When ordered SnS0.6Te0.4 (space group Immm, no. 71) is calculated with PET-MAD-S 1.6 (machine-learned potential), the mean atomic volume is 27.9 Å3/atom.

In experiments on TiCr2 (P63/mmc), the volume is 14.05 Å³/atom (diffraction). When C14 TiCr2 (space group P6_3/mmc, no. 194) is calculated with rMS-RPBEl, the mean atomic volume is 13.2 Å3/atom.

When ordered Ti0.5Zr0.5N (space group P-6m2, no. 187) is calculated with DFT (LDA) (remark: doubtful: it includes the strain energy of another functional's geometry), the heat of formation is -2.26 eV/atom.

We ran DFT-PBEsol on ordered In0.5Ga0.25Al0.25P (space group R3m, no. 160) and found that its mean atomic volume is 22.8 Å3/atom.

Experiment gives SnS (Pnma) a volume of 24.19 Å³/atom (diffraction). When SnS (space group P2_1/m, no. 11) is calculated with rev-vdW-DF2, the mean atomic volume is 24.3 Å3/atom.

We ran AM05+SOC on Al3B3P4As2 (space group P3m1, no. 156) (remark: doubtful: it includes the strain energy of another functional's geometry) and found that its heat of formation is -0.11 eV/atom.

When Zn4As (space group Pm-3m, no. 221) is calculated with DFT-r2SCAN, the mean atomic volume is 22.8 Å3/atom.

When Ba2Ag4Sn3Bi (space group P-4m2, no. 115) is calculated with DFT (LDA), the density of electronic states g(E) within roughly 0.2 eV on either side of the Fermi level is 0.447 states/eV per atom.